Q: What does r2SCAN+rVV10 give for the (010) surface of MoRhP (space group Pnma) (5.8 Å film)?
A: The computed band gap Eg is 0.00 eV.

Task: estimate the HSE06 hybrid DFT result for Hf2TiIrO8 (space group Cmm2) (remark: doubtful).
Answer: computed band gap Eg 1.10 eV

Q: What does r2SCAN0 give for SrMo2S6 (strontium molybdenum sulfide) (space group C2/m)?
A: The computed band gap Eg is 1.89 eV.

Q: What does LAK give for RuMoTa4C2N4 (space group Cm)?
A: The computed band gap Eg is 0.00 eV.

Q: What does HSE12s give for Ca2MoWO8 (calcium molybdenum tungsten oxide) (space group P2/c)?
A: The computed band gap Eg is 5.15 eV.

Q: What does DFT-LDA give for Cr2Sc2CSi2 (space group C2/m)?
A: The computed band gap Eg is 0.00 eV.

Task: estimate the CAM-B3LYP result for BiSb3TeS5 (space group Pm).
Answer: computed band gap Eg 3.24 eV

Q: What does HSE06 hybrid DFT give for the (110) surface of Zr4TiZn5 (space group P4/mmm) (4.6 Å film)?
A: The computed band gap Eg is 0.00 eV.

Q: What does r2SCAN meta-GGA give for NaLiTa2Te4 (space group C2/m)?
A: The computed band gap Eg is 0.64 eV.

Task: estimate the rev-vdW-DF2 result for the (10-10) face of scandium monosulfide (space group P6_3/mmc) (film thickness 6.1 Å).
Answer: computed band gap Eg 0.00 eV
When bulk ScS (Fm-3m) is measured, the band gap is 0 eV (a metal, no gap).

Q: What does HSE06 hybrid DFT give for the (110) face of intermetallic VTc (space group Pm-3m) (film thickness 6.3 Å)?
A: The computed band gap Eg is 0.00 eV.

Q: What does HSE06 hybrid DFT give for the (001) face of KAl2NbO6 (potassium aluminum niobium oxide) (space group C2/c) (film thickness 8.5 Å)?
A: The computed band gap Eg is 4.29 eV.

Task: estimate the HSE06 hybrid DFT result for intermetallic Ag6ZnSn2 (space group Immm).
Answer: computed band gap Eg 0.00 eV

Q: What does GGA-PBEsol give for the (10-10) surface of Sc2S (space group P63/mmc) (11.9 Å film)?
A: The computed band gap Eg is 0.00 eV.

Q: What does HISS give for the (100) face of NbTlOF4 (space group C2) (film thickness 9.3 Å)?
A: The computed band gap Eg is 5.66 eV.

Q: What does DFT-LDA give for intermetallic VPtGa (space group I4mm)?
A: The computed band gap Eg is 0.00 eV.